First-principles data

Within HSE06 hybrid DFT, orthorhombic AlInPdPt5 [Immm] is found to have a volume of 15.3 Å³/atom.
monoclinic Ag2GaZn8 [C2/m] was studied in PET-OMat-S (machine-learned potential), where its volume equals 15.9 Å³/atom.
Within r2SCAN meta-GGA, palmierite-type O8Sr3V2 is found to have a volume of 14.1 Å³/atom. In the lab, it shows a volume of 14.10 Å³/atom (diffraction).
Within PET-OMAD-S+D3(BJ) (machine-learned potential), Cs2TlCl5 [I4mm] is found to have a volume of 33.0 Å³/atom. Experimentally, Cs2TlCl5 (Pnma) has a volume of 32.49 Å³/atom (diffraction).